compound	space group	functional	result	lab value
Zr2MgAl	Pmmm	r2SCAN	theoretical density 4.723 g/cc; average nearest-neighbor distance 3.025 angstrom; lattice parameter a 3.100 angstrom; unit-cell parameter b 4.155 angstrom; lattice constant c 6.379 angstrom; average of the 12 shortest interatomic distances from the Mg site 3.103 angstrom	-
Zr3SiO8	I-42m	r2SCAN	theoretical density 5.535 g/cc; average nearest-neighbor distance 1.887 angstrom; lattice parameter a 4.966 angstrom; lattice constant c 10.46 angstrom; average of the 4 shortest interatomic distances from the Si site 1.662 angstrom	-
Ga3NAs2	I-4m2	r2SCAN	theoretical density 5.621 g/cc; average nearest-neighbor distance 2.245 angstrom; lattice parameter a 3.751 angstrom; lattice constant c 15.66 angstrom; average of the 4 shortest interatomic distances from the N site 2.103 angstrom	-
Hf2GaSb3	P-4m2	r2SCAN	theoretical density 9.911 g/cc; average nearest-neighbor distance 2.900 angstrom; lattice parameter a 3.908 angstrom; lattice constant c 8.686 angstrom; average of the 8 shortest interatomic distances from the Ga site 2.875 angstrom	a = 3.898, c = 8.627 Å (X-ray powder diffraction)
MgHg2Se2Te	Cmc2_1	r2SCAN	theoretical density 6.499 g/cc; average nearest-neighbor distance 2.657 angstrom; lattice parameter a 4.426 angstrom; unit-cell parameter b 22.78 angstrom; lattice constant c 7.208 angstrom; average of the 4 shortest interatomic distances from the Hg site 2.755 angstrom	-
Ca6Te2Se3	C2/m	HSE06	theoretical density 3.631 g/cc; average nearest-neighbor distance 2.999 angstrom; lattice parameter a 7.478 angstrom; unit-cell parameter b 12.83 angstrom; lattice constant c 7.432 angstrom; angle between the a and c axes of the conventional cell 110.0 °	-
Mg2NH	R-3m	r2SCAN	theoretical density 2.054 g/cc; average nearest-neighbor distance 1.886 angstrom; lattice parameter a 3.255 angstrom; lattice constant c 16.82 angstrom; average of the 6 shortest interatomic distances from the N site 2.127 angstrom	-
InTiZnGa	Pmmm	r2SCAN	theoretical density 7.395 g/cc; average nearest-neighbor distance 2.840 angstrom; lattice parameter a 4.011 angstrom; unit-cell parameter b 4.022 angstrom; lattice constant c 4.145 angstrom; average of the 12 shortest interatomic distances from the In site 2.871 angstrom	-